Calculated properties

Tm2Te4SO14 (space group P-1) by DFT-r2SCAN → V/N 14.1 Å3/atom [expt.: volume 14.01 Å³/atom (100 K, diffraction)]